CdI2-type hafnium(IV) sulfide by PBE+D3(BJ) => electron effective mass 0.55 m_e
galena (lead sulphide) (Fm$\bar{3}$m), (110) surface, 6.4 Å film by GGA-PBE => E$_{surf}$ 0.57 J/m^2
Ru$_2$Al$_3$, (001)-cut slab, about 14 Å thick, with Ti for the outermost Al by GGA-PBE => total magnetic moment per atom 0.06 Bohr magnetons per atom
KMgBi, (100)-cut slab, about 7 Å thick (on the ordered crystal's own axes) by r2SCAN meta-GGA => ionization energy 3.73 eV
stishovite (SiO2) (P42/mnm), (110) surface, 12.0 Å film by GGA-PBE => calculated band-gap energy 3.96 eV; vs measured: bulk SiO2 (P42/mnm): optical gap = 8.75 eV (single crystal, 290 K, optical absorption threshold)
orthorhombic GaAl$_2$Sb$_3$ (Imm2), (100) surface, 4.4 Å film by revPBE+D3 => calculated direct gap E$_g$,dir 1.557 eV
monoclinic W$_2$Pt$_4$NiSi$_5$ (Pm) by GGA-PBEsol => ΔE$_f$ -0.45 eV atom⁻¹
trigonal ordered W$_{0.75}$Mo$_{0.25}$S$_{1.75}$Se$_{0.25}$ (P3m1), neutral Mo monovacancy (V$_{\mathrm{Mo}}$), 48-atom cell, from the pure elements by r2SCAN+D3(BJ)-ATM (remark: doubtful: it includes the strain energy of another functional's geometry) => defect formation enthalpy ΔH$_f$ 7.03 eV
NbWSe3Te (P3m1), P substituting for Se (site 2 of 3), 1 in 12 by optB88-vdW (remark: doubtful: the average over energy may be far from the value at the Fermi level itself, and can even change the other way) => density of states within about 0.4 eV of the Fermi energy 0.462 states/eV per atom
wurtzite gallium monophosphide (P6$_3$mc), (11$\bar{2}$0) surface, 3.8 Å film by HSE06@PBE => calculated band-gap energy 2.73 eV; vs measured: GaP (P63mc): band gap = 2.19 eV (nanostructure, film, 10 K, photoluminescence excitation)
trigonal Hf$_4$TaS$_6$Te$_4$ (P$\bar{3}$m1), Cl dopant on a Te site (Cl$_{\mathrm{Te}}$) (site 2 of 2), 1 in 16 by rVV10 => density of states within about 0.4 eV of the Fermi energy 0.387 states/eV per atom
SrLa, (11$\bar{2}$0)-cut slab, about 8 Å thick by GGA-PBE => work function Φ 2.63 eV